{"compound": "SiSn", "space_group": "R-3m", "method": "DFT-r2SCAN", "E_form [eV atom⁻¹]": 0.25}
{"compound": "Si4GeSn3", "space_group": "P2", "system": "under +2.25% shear between [001] and [010]", "method": "DFT-PBEsol", "average nearest-neighbor distance [Å]": 2.474, "shortest Si–X distance (X in the first shell) [Å]": 2.400, "maximum first-shell bond length around silicon [Å]": 2.600}
{"compound": "BeSiN2", "space_group": "P-6m2", "method": "PET-MAD-S 1.6 (machine-learned potential)", "remark": "without LO-TO splitting", "highest phonon wavenumber at q = 0 (without LO–TO splitting) [1/cm]": 1066}
{"compound": "Ti3WSi8", "space_group": "Amm2", "system": "+2% uniaxial strain parallel to [100]", "method": "DFT-r2SCAN", "N(E) within ~0.4 eV of E_F [states/eV per atom]": 0.376, "E_strain [meV per atom]": 4.395, "tension-positive uniaxial stress [GPa]": 5.052}
{"compound": "10H-ZnS", "system": "-3% uniaxial strain parallel to [1-100]", "method": "DFT-PBEsol", "directionally averaged hole effective mass (harmonic mean) [mₑ]": 0.398, "E_strain [meV per atom]": 5.443, "tension-positive uniaxial stress [GPa]": -2.770, "experiment": "unstrained ZnS (phase not stated): hole mass 0.59 m_e"}
{"compound": "NbMoAl6", "space_group": "Cmmm", "method": "MACE-MPA-0 (machine-learned potential)", "volume [Å^3/atom]": 15.1}
{"compound": "CsCl-type MgTl", "method": "DFT-PBE", "volume [Å^3/atom]": 25.0, "experiment": "volume 23.88 Å³/atom (diffraction)"}
{"compound": "Nb", "method": "vdW-DF-cx", "N(E) within ~0.2 eV of E_F [states/eV per atom]": 1.482, "Fermi-surface average of v_F [10⁵ m/s]": 5.734}
{"compound": "Be4TeO7", "space_group": "F-43m", "system": "-0.5% equibiaxial strain in (111)", "method": "PET-OMAD-S (machine-learned potential)", "volume [Å^3/atom]": 9.3, "experiment": "unstrained Be4TeO7 (F-43m): volume 9.06 Å³/atom (diffraction)"}
{"compound": "WMn", "space_group": "Pm-3m", "method": "DFT-PBE", "remark": "not the ground state; doubtful", "net spin moment [Bohr magnetons per atom]": 0.27}
{"compound": "Sn5C3Ge2", "space_group": "Imm2", "method": "DFT (LDA)", "E_form [eV atom⁻¹]": 0.68}
{"compound": "Sr2ScVO6", "space_group": "P4/mmm", "method": "PET-OMAD-S (machine-learned potential)", "volume [Å^3/atom]": 12.2}
{"compound": "CdHgSTe", "space_group": "Pmm2", "system": "+2% biaxial strain in the (001) plane", "method": "DFT-r2SCAN", "calculated lowest direct bandgap [eV]": 0.202}
{"compound": "4H-SiC", "system": "relaxed from P63mc polymorph 1", "method": "DFT-PBEsol", "calculated VBM–CBM gap [eV]": 2.11, "experiment": "band gap 3.26 eV (4H, below 5 K)"}
{"compound": "Mo3RuPt2Si3", "space_group": "P3m1", "method": "PET-OMat-S (machine-learned potential)", "bulk elastic modulus [GPa]": 192}
{"compound": "cubic perovskite KBiO3", "system": "external pressure of 2 GPa", "method": "MACE-MPA-0 (machine-learned potential)", "volume [Å^3/atom]": 15.6}
{"compound": "tausonite (SrTiO3)", "system": "-1.5% uniaxial strain parallel to [111]", "method": "DFT-PBE", "calculated lowest direct bandgap [eV]": 2.080, "experiment": "unstrained SrTiO3 (Pm-3m): smallest direct gap 3.74 eV (photoelectrolysis quantum efficiency)"}
{"compound": "KBe2BO3F2", "space_group": "R32", "system": "external pressure of 10 GPa", "method": "GW (G0W0 from PBE)", "calculated lowest direct bandgap [eV]": 11.37, "experiment": "KBe2BO3F2 (R32) at ambient pressure: optical gap 8.43 eV (UV absorption edge)"}
{"compound": "Ba2FeReO6", "space_group": "I4/mmm", "method": "PBE+U", "net spin moment [Bohr magnetons per atom]": 0.30, "experiment": "saturation moment per atom 0.3 μB (high-field magnetization)"}
{"compound": "β-LiAl", "system": "-1% equibiaxial strain in (111)", "method": "LDA (VWN)", "calculated VBM–CBM gap [eV]": 0.00, "experiment": "unstrained LiAl (NaTl type, Fd-3m): band gap 0 eV (metallic, no gap)"}
{"compound": "wurtzite AlN", "space_group": "P63mc", "system": "+3% uniaxial strain along [11-20], other dimensions held", "method": "DFT-PBE", "directionally averaged hole effective mass (harmonic mean) [mₑ]": 0.642}
{"compound": "Cs3Rb", "space_group": "Fm-3m", "method": "DFT-PBE", "volume [Å^3/atom]": 108.3}
{"compound": "Sn3SiO8", "space_group": "R-3", "system": "+0.5% equibiaxial strain in (0001)", "method": "rigid-ion Morse (force field)", "volume [Å^3/atom]": 10.4}
{"compound": "LiC", "space_group": "F-43m", "method": "PET-OMat-S (machine-learned potential)", "volume [Å^3/atom]": 14.0, "experiment": "LiC (Immm): volume 11.99 Å³/atom (diffraction)"}
{"compound": "Nb3MoS8", "space_group": "Pmm2", "method": "LDA+SOC", "calculated VBM–CBM gap [eV]": 0.00}
{"compound": "BaSrTi2O6", "space_group": "I4mm", "system": "+5.4% shear strain between [100] and [001]", "method": "rigid-ion Morse (force field)", "remark": "doubtful", "E_strain [meV per atom]": 14.58, "shear stress component [GPa]": 6.944}
{"compound": "TiCoPtAl", "space_group": "Pmmm", "method": "DFT-PBE", "volume [Å^3/atom]": 14.0}
{"compound": "VFe6Co5", "space_group": "Cmmm", "method": "revPBE", "remark": "doubtful", "net spin moment [Bohr magnetons per atom]": 1.91}
{"compound": "NaC12", "space_group": "P6/mmm", "method": "vdW-DF-cx", "calculated VBM–CBM gap [eV]": 0.00}
{"compound": "Pt4Na7Sb", "space_group": "R3", "method": "PET-MAD-S 1.6 (machine-learned potential)", "remark": "without LO-TO splitting", "highest phonon wavenumber at q = 0 (without LO–TO splitting) [1/cm]": 235}
{"compound": "InAlPAs", "space_group": "Pmm2", "method": "PBE0@PBE", "calculated VBM–CBM gap [eV]": 2.43}
{"compound": "HfTiO4", "space_group": "P4/nbm", "method": "GLLB-SC", "calculated lowest direct bandgap [eV]": 5.222}